With PBEsol+DMFT, we obtain for the V_Ge⁰ defect (site 3 of 4) in Hf₅Ti₅Ge₆ in Amm2, #38 (32-atom host supercell) a maximum PM-phase persistent d-shell moment of 0.229 Bohr magnetons and a largest equal-time local magnetic moment of any d shell of 1.644 Bohr magnetons.
Experimentally, undoped K7NbAs4 (Pmn21) has a band gap of 1.8 eV. Calculations on the V_K⁰ defect (3-fold site) in K₇NbAs₄ in Pmn2₁, #31 (24-atom host supercell) with r²SCAN yield a calculated largest eigenvalue gap in the neighborhood of the Fermi level of 1.397 eV and a calculated electronic gap between occupied and empty levels of 0.071 eV.
With r²SCAN, we obtain for the Au_Pd defect in SrPdIn₄ in P2₁/m, #11 (1/4 substitution) an a of 4.594 Å, a lattice parameter b of 7.589 Å, a c-axis lattice parameter of 8.878 Å, a mean distance between the dopant and its 7 nearest neighbours of 2.850 Å and a ΔV_atom/V_atom of 0.764 %.
Calculations on a (001) slab of In₂HfCl₂Br₄ in C2/m, #12 (11.9-Å-thick slab) with r2SCAN+SOC (remark: doubtful: it includes the strain energy of another functional's geometry) yield an E_surf of 0.05 J/m².
With LDA, we obtain for a (112̄0) slab of KLi₂AsBr₆ in R3̄, #148 (13.4-Å-thick slab) (remark: doubtful: it includes the strain energy of another functional's geometry) an E_surf of 0.24 J/m².
With rev-vdW-DF2, we obtain for the Y_Hf defect (13-fold site) in Hf₄RhAu in P4/mmm, #123 (1/16 substitution) a DOS near EF (about ±0.4 eV) of 0.702 states/eV per atom.
Calculations on the Ca_Ba defect in Ba₂IrO₄ in I4/mmm, #139 (1/10 substitution) with r²SCAN yield a substitutional energy of 0.23 eV.
With mBEEF, we obtain for SrPb2F6 in Immm (remark: doubtful: it includes the strain energy of another functional's geometry) a ΔEf of -3.08 eV per atom.